orthorhombic NH4H2PO4: theory against experiment

Volume
- calculated, r2SCAN+rVV10: 9.64 Å³/atom
- expt.: 8.85 Å³/atom (diffraction)